In experiments on CoCrO4 (Cmcm), the volume is 11.92 Å³/atom (diffraction).
Task: estimate the the learned potential PET-OMATPES, at its own relaxed structure and not DFT's result for CoCrO4 in Cmmm.
Answer: volume after relaxation with a machine learning potential 8.96 A^3/atom, MLIP formation energy (MLIP-relaxed structures) -1.633 eV per atom and ML-potential decomposition energy (negative if stable, all structures relaxed with the same potential) 20 meV atom⁻¹

Q: What does the learned potential PET-OMATPES, at its own relaxed structure and not DFT's give for Tl7Fe2F11 in Cmmm?
A: The volume after relaxation with a machine learning potential is 18.74 A^3/atom, the MLIP formation energy (MLIP-relaxed structures) is -2.004 eV per atom and the ML-potential decomposition energy (negative if stable, all structures relaxed with the same potential) is 54 meV atom⁻¹.

Q: What does the learned potential PET-OMATPES, at its own relaxed structure and not DFT's give for Mo2Fe2La3O12 in #1?
A: The volume after relaxation with a machine learning potential is 12.52 A^3/atom, the MLIP formation energy (MLIP-relaxed structures) is -2.675 eV per atom and the ML-potential decomposition energy (negative if stable, all structures relaxed with the same potential) is 35 meV atom⁻¹.

Q: What does the learned potential PET-OMATPES, at its own relaxed structure and not DFT's give for Mn3Tl3B2O9 in #150?
A: The volume after relaxation with a machine learning potential is 13.85 A^3/atom, the MLIP formation energy (MLIP-relaxed structures) is -1.822 eV per atom and the ML-potential decomposition energy (negative if stable, all structures relaxed with the same potential) is 100 meV atom⁻¹.

In the lab, Na4P2O7 (P212121) shows a volume of 13.09 Å³/atom (diffraction) and a formation enthalpy of -3188 kJ/mol (298 K).
Task: estimate the the learned potential PET-MAD, at its own relaxed structure and not DFT's result for Na4P2O7 in #5.
Answer: volume after relaxation with a machine learning potential 13.03 A^3/atom, MLIP formation energy (MLIP-relaxed structures) -2.380 eV per atom and ML-potential decomposition energy (negative if stable, all structures relaxed with the same potential) 46 meV atom⁻¹

Q: What does the learned potential PET-MAD, at its own relaxed structure and not DFT's give for PtNa2P in #194?
A: The volume after relaxation with a machine learning potential is 21.05 A^3/atom, the MLIP formation energy (MLIP-relaxed structures) is -0.548 eV per atom and the ML-potential decomposition energy (negative if stable, all structures relaxed with the same potential) is 84 meV atom⁻¹.

Task: estimate the the learned potential PET-OMATPES, at its own relaxed structure and not DFT's result for RhNiScH6 in #187.
Answer: volume after relaxation with a machine learning potential 7.61 A^3/atom, MLIP formation energy (MLIP-relaxed structures) -0.230 eV per atom and ML-potential decomposition energy (negative if stable, all structures relaxed with the same potential) 122 meV atom⁻¹

Task: estimate the the learned potential PET-MAD, at its own relaxed structure and not DFT's result for LiLuZnO3 in R3m.
Answer: volume after relaxation with a machine learning potential 12.17 A^3/atom, MLIP formation energy (MLIP-relaxed structures) -2.630 eV per atom and ML-potential decomposition energy (negative if stable, all structures relaxed with the same potential) 54 meV atom⁻¹